Simulation summary

PBEsol predicts that a 2D slab of ordered MoSe0.5Te1.5 (uniaxial strain of -0.5% in the sheet plane, transverse to the shortest primitive vector) (remark: doubtful) has an IP of 4.87 eV.
PBEsol gives a sheet of InBiPI (remark: doubtful: the gap is so narrow that the bands may be crossed or inverted) a computed direct band gap of 0.053 eV.
PBE gives hexagonal Cr3Fe3Sn2 [P-6m2, #187] (+2% uniaxial deformation along [0001], cell otherwise fixed) a total magnetic moment per atom of 0.91 μB per atom.
GW (G0W0@PBEsol) gives B2 cesium iodide a computed E_gap of 5.92 eV. Experiment gives it a band gap of 6.2 eV.
rigid-ion Morse (force field) predicts that orthorhombic SnSi2O6 [C222, #21] has a volume per atom of 16.8 A^3/atom.
PET-MAD-S 1.6 (machine-learned potential) gives monoclinic AuGaGeTe4 [C2, #5] a volume per atom of 31.2 A^3/atom.
PBEsol predicts that L12 yttrium trialuminide has a volume per atom of 18.8 A^3/atom.
MACE-MPA-0 (machine-learned potential) gives rhombohedral ordered Ge0.9Si0.1 [R3m, #160] (uniaxial [11-20] strain of -2%) an E(ε) − E(0) of 3.418 meV/atom and a tension-positive uniaxial stress of -2.389 GPa.
MACE-MPA-0 (machine-learned potential) gives cubic Sr2CdOsO6 [Fm-3m, #225] a formation energy of -1.93 eV atom⁻¹.
revPBE+D3(BJ) predicts that trigonal PbCdI4 [P3m1, #156] (under biaxial strain of +3.6% in the (0001) plane, other dimensions fixed) has an E(ε) − E(0) of 12.51 meV/atom and a half-trace of the in-plane stress tensor (compression negative) of 1.394 GPa.
PBEsol predicts that InAlPSb [P3m1] (+1.5% biaxial strain in the (11-20) plane) has an ε_⊥ (normal to the (11-20) plane) of -1.001 %.
PW91 gives orthorhombic Li2AgCl3 [Immm, #71] (under biaxial strain of +2.4% in the (100) plane, other dimensions fixed) a computed direct band gap of 3.439 eV.
LDA predicts that tetragonal Sr2ZrNbO6 [P4/mmm, #123] (under 4 GPa pressure) has a N(E) within ~0.2 eV of E_F of 0.193 states/eV per atom.
rVV10 predicts that monoclinic HfMoTe4 [Pm, #6] has a computed E_gap of 0.00 eV.
PET-MAD-S 1.6+D3(BJ) (machine-learned potential) predicts that In2Ga2SSe3 [P3m1] (+1% biaxial strain in the (0001) plane) has a lowest zone-center optical phonon frequency (negative if imaginary) of 20.22 cm^-1.
PBE gives monoclinic ScInAl2N4 [P2/m, #10] ((001)-plane biaxial strain: +1%) an a of 5.346 Å, a b-axis length of 3.115 Å, a unit-cell parameter c of 5.358 Å, a calculated density of 5.322 g/cm³, a nearest-neighbor distance averaged over all atoms of 2.137 Å and a shortest Al–neighbor distance in the first coordination shell of 2.093 Å.
PBE+U predicts that trigonal Rb2Sb2Fe2O7 [P-3m1, #164] has a volume per atom of 20.7 A^3/atom.
PBEsol0 gives tetragonal YTiAl2O6 [I-42m, #121] a computed E_gap of 3.19 eV.
LDA predicts that tetragonal La2Mn3AuSi4 [P-4m2, #115] (under biaxial strain of +1.5% in the (001) plane, other dimensions fixed) (remark: doubtful) has a N(E) within ~0.2 eV of E_F of 0.848 states/eV per atom, a highest spin moment of any atom of 2.706 μB and an E(ε) − E(0) of 5.750 meV/atom.
PET-OMat-S (machine-learned potential) gives trigonal Co7Ge2Si2 [P3m1, #156] ((10-10)-plane biaxial strain: +1%) a volume per atom of 12.1 A^3/atom.
HSE06 predicts that monoclinic Pb2Sn8Se5Te5 [Cm, #8] has a computed E_gap of 0.34 eV.
r2SCAN+rVV10 predicts that trigonal PbSiP2 [P3m1, #156] (under 4 GPa pressure) has a volume per atom of 23.6 A^3/atom.
PET-OMat-S (machine-learned potential) gives monoclinic Co3NiGeSi3 [Pm, #6] a formation energy of -0.43 eV atom⁻¹.
rSCAN predicts that O3-sodium chromite [R-3m, #166] (remark: not the ground state) has a total magnetic moment per atom of 0.75 μB per atom.
PBEsol gives AgBF4 [Cmcm] (remark: without LO-TO splitting) a highest Γ-point phonon frequency of 1049 cm^-1.
LDA gives orthorhombic In2GaAs2Sb [Imm2, #44] a computed E_gap of 0.00 eV.
LDA gives orthorhombic CoNiSi2 [Pmn21, #31] a volume per atom of 11.4 A^3/atom.
PBE+SOC gives tetragonal ZnSiBi2 [P4/mmm, #123] (remark: doubtful) an average band velocity magnitude at E_F of 8.118 10⁵ m/s.
PBEsol gives NbTaC2 [P4/mmm] a N(E) within ~0.2 eV of E_F of 0.329 states/eV per atom and an average band velocity magnitude at E_F of 8.650 10⁵ m/s.
PBEsol predicts that tetragonal K3TaNb2O9 [P4mm, #99] (uniaxial [110] strain of +3%) has an average transverse strain of -0.912 %.
PBE predicts that Mn2CrCo [Pmm2] has a calculated density of 8.512 g/cm³, a nearest-neighbor distance averaged over all atoms of 2.462 Å, an a of 2.475 Å, a b-axis length of 4.015 Å, a unit-cell parameter c of 4.335 Å and an average of the 12 shortest interatomic distances from the Cr site of 2.479 Å.
MACE-MPA-0 (machine-learned potential) gives Pt2CoCu9 [P4/mmm] a volume per atom of 12.6 A^3/atom.